At the DFT-PBEsol level, ZnCr2O4 (zinc chromite) (Fd-3m, No. 227) ((001) biaxial strain, ε = -1.2%) (remark: not the ground state) shows a net spin moment of 0.86 μ_B/atom.
According to revPBE, MoRu3 (P3m1, No. 156) (under uniaxial strain of +3% in the [0001] direction) has a D(E) averaged from about 0.4 eV below to about 0.4 eV above E_F of 0.944 states/eV per atom.
According to DFT (LDA), ZrTi6N7 (R-3m) (at 10 GPa) has a D(E) averaged from about 0.4 eV below to about 0.4 eV above E_F of 0.398 states/eV per atom.
According to DFT-PBEsol, ZrMoN2 (P-3m1, No. 164) has a D(E) averaged from about 0.2 eV below to about 0.2 eV above E_F of 0.326 states/eV per atom and an average Fermi velocity of 3.616 10⁵ m/s.
At the DFT-PBE level, SrSc2SnO6 (R32, No. 155) (at 4 GPa) shows a volume of 12.9 Å^3/atom.
According to PET-MAD-S 1.6 (machine-learned potential), cubic lanthanum aluminium oxide (Pm-3m, No. 221) (under +2.25% shear between [001] and [110]) (remark: without LO-TO splitting) has a highest Γ-point phonon frequency of 661 cm⁻¹.
According to SevenNet-0+D3(BJ) (machine-learned potential), ordered Mg0.4Zn0.6O (R3m, No. 160) has a volume of 12.1 Å^3/atom.
At the DFT-PBE level, MgHg2O3 (Cmc21, No. 36) shows a volume of 16.2 Å^3/atom.
At the hybrid DFT (HSE06) level, rhombohedral BiAlO3 (R3c) shows a theoretical band-gap energy of 3.99 eV.
According to PET-OMat-S (machine-learned potential), Ru4PdNi3Si4 (Pm, No. 6) (+1% uniaxial deformation along [010], cell otherwise fixed) has an E(ε) − E(0) of 1.305 meV/atom and an applied uniaxial stress (σ > 0 for tension) of 3.304 GPa.
According to HSE03, Ba3ZrTi2O9 (P4/mmm, No. 123) ((100) biaxial strain, ε = -1.5%) has a theoretical lowest direct band-gap energy E_dir of 3.180 eV.
According to DFT-PBEsol, TaNb2N3 (Amm2) has a volume of 10.6 Å^3/atom.
At the DFT-PBE level, LaNbO4 (lanthanum orthoniobate) (Pmn21, No. 31) shows a volume of 16.1 Å^3/atom. Experimentally, LaNbO4 (C2/c) has a volume of 13.95 Å³/atom (diffraction).
According to DFT-PBEsol, Ti3Nb2Ru5 (P2/m, No. 10) has a theoretical band-gap energy of 0.00 eV.
At the PBE0@PBE level, LiAgF2 (R-3m) (-1% uniaxial strain along [1-100]) shows a theoretical lowest direct band-gap energy E_dir of 5.657 eV.
According to DFT-PBE, TaNb3VN5 (Cm, No. 8) has a D(E) averaged from about 0.2 eV below to about 0.2 eV above E_F of 0.130 states/eV per atom.
According to DFT (LDA), ZnSnO3 (zinc tin trioxide) (C2/m, No. 12) (remark: doubtful: it includes the strain energy of another functional's geometry) has a ΔE_f of -1.85 eV per atom.
According to DFT-PBEsol, ThTc2Si2 (I4/mmm) (+1.6% biaxial strain in the (001) plane, other dimensions held) (remark: doubtful) has an E(ε) − E(0) of 9.239 meV/atom.
According to DFT (r2SCAN), ScPb2BiO6 (Amm2, No. 38) has a volume of 14.7 Å^3/atom.
At the DFT-PBEsol level, ThSb2 (thorium diantimonide) (P4/nmm, No. 129) ((110) biaxial strain, ε = +0.75%) shows a D(E) averaged from about 0.2 eV below to about 0.2 eV above E_F of 0.394 states/eV per atom, an E(ε) − E(0) of 1.661 meV/atom and a mean in-plane stress σ_∥ (positive = tensile) of 1.248 GPa.
At the r²SCAN+rVV10 level, D023 TiAl3 (I4/mmm) shows a D(E) averaged from about 0.2 eV below to about 0.2 eV above E_F of 0.320 states/eV per atom.
At the DFT-PBEsol level, Ta5Nb5Ge6 (Cm) (+2.4% shear strain between [010] and [100]) shows a D(E) averaged from about 0.4 eV below to about 0.4 eV above E_F of 0.399 states/eV per atom, an E(ε) − E(0) of 4.158 meV/atom and a shear stress σ_s of 3.360 GPa.
According to PET-OMat-S (machine-learned potential), AgIn2 (I4/mmm, No. 139) (I4/mmm before relaxation) has a ΔE_f of 0.01 eV per atom.
At the DFT (r2SCAN) level, B20 nickel monosilicide (P213, No. 198) (under uniaxial strain of -4.5% in the [111] direction) (remark: doubtful: the k-mesh, or the interpolation on it, may be too coarse) shows a D(E) averaged from about 0.2 eV below to about 0.2 eV above E_F of 0.317 states/eV per atom.
According to PBE+D3, LaAgO2 (R-3m, No. 166) has a volume of 19.7 Å^3/atom.
At the DFT (LDA) level, half-Heusler TiNiGe (F-43m) shows an average electron effective mass of 0.90 m₀.
According to DFT-PBEsol, Cd2ZnF6 (P-3m1) has an average electron effective mass of 0.37 m₀.
At the DFT-PBE level, CoAgAl2 (P4/mmm, No. 123) ((001) biaxial strain, ε = -2%) shows a D(E) averaged from about 0.2 eV below to about 0.2 eV above E_F of 0.367 states/eV per atom, a spin polarisation of the electronic states near the Fermi level of 19.83 % and a maximum spin magnetic moment on a single atom of 0.449 μ_B.
According to DFT-PBEsol, ordered Cd0.875Zn0.125S (P3m1, No. 156) ((11-20) biaxial strain, ε = +0.8%) has a volume of 24.1 Å^3/atom.
At the DFT (r2SCAN) level, Ti3Ga (I4/mmm, No. 139) shows a D(E) averaged from about 0.2 eV below to about 0.2 eV above E_F of 0.803 states/eV per atom and an average Fermi velocity of 2.724 10⁵ m/s.
At the DFT-PBE level, CsCl-type ruthenium monoaluminide shows a volume of 13.6 Å^3/atom. In the lab, it shows a volume of 13.39 Å³/atom (diffraction).
At the DFT-PBE level, TaMo5 (Cmmm, No. 65) ((001) biaxial strain, ε = +1%) shows a volume of 16.4 Å^3/atom.